Calculated properties

Cs₂TlInO₄ [P2/m] | r2SCAN50 | calculated band gap 5.38 eV
HgZn₇S₆Te₂ [P3m1], (0001) in-plane biaxial strain of +2% | TPSSh | calculated smallest direct gap 0.912 eV
cubic cadmium telluride, +1.6% [110] uniaxial strain, lateral dimensions fixed | HSE06 (remark: without LO-TO splitting) | highest zone-center phonon 133 cm⁻¹; vs observed: unstrained CdTe (F-43m): highest zone-centre phonon = 141 cm⁻¹ (Raman scattering)
Y₃Co₂Ni [P4/mmm] | r²SCAN | magnetic moment 0.18 μB per atom
Cs₂PbO₃ [Cmc2₁] | GGA-PBEsol | volume 22.1 Å³ per atom
Cu₁₀AgAu [C2/m] | HSE06 | density of states within about 0.4 eV of the Fermi level 0.238 states/eV per atom | energy of mixing from Cu5Au and Cu5Ag in the Cmmm structure -1.151 meV/atom
Sc₂MnNbO₇ [Cm] | HISS | calculated band gap 4.71 eV
HfNbW₂C₄ [Cmmm] | GGA-PBEsol | density of states within about 0.2 eV of the Fermi level 0.341 states/eV per atom | shear modulus (Hill average) 213.3 GPa | Young's modulus (Hill average) 528.5 GPa | Poisson's ratio (Hill average) 0.239 | longitudinal speed of sound in a polycrystal 6.864 km/s | transverse speed of sound in a polycrystal 4.022 km/s
CaGa₃Al [I4mm], under 4 GPa pressure | HSE06 | density of states within about 0.2 eV of the Fermi level 0.153 states/eV per atom
ScZr₄Tl [Cmmm] | r2SCAN+rVV10 | volume 22.8 Å³ per atom
Sc2TiNbGe2 [P-4m2] | LDA+SOC (remark: doubtful: it includes the strain energy of another functional's geometry) | formation energy -0.74 eV per atom
In₂Al₂S₂TeSe [Pm] | LDA | volume 23.0 Å³ per atom